Task: estimate the HSE result for BaAu2P4 (Fddd).
Answer: lattice constant a 6.390 Å, lattice constant b 9.092 Å, lattice constant c 22.50 Å, density 6.657 g/cm³, mean distance to the nearest neighbour 2.411 Å and shortest distance from P to its first shell of neighbours 2.196 Å
As measured, BaAu2P4 (Fddd) has a = 6.517, b = 8.867, c = 21.844 Å (293 K, diffraction, on the paper's own axes).

Task: estimate the r²SCAN result for HfZrTi2Si8 (Pm) (under biaxial strain of +0.8% in the (100) plane).
Answer: lattice constant a 7.182 Å, lattice constant b 3.637 Å, lattice constant c 7.382 Å, density 5.242 g/cm³, mean distance to the nearest neighbour 2.530 Å and shortest distance from Zr to its first shell of neighbours 2.698 Å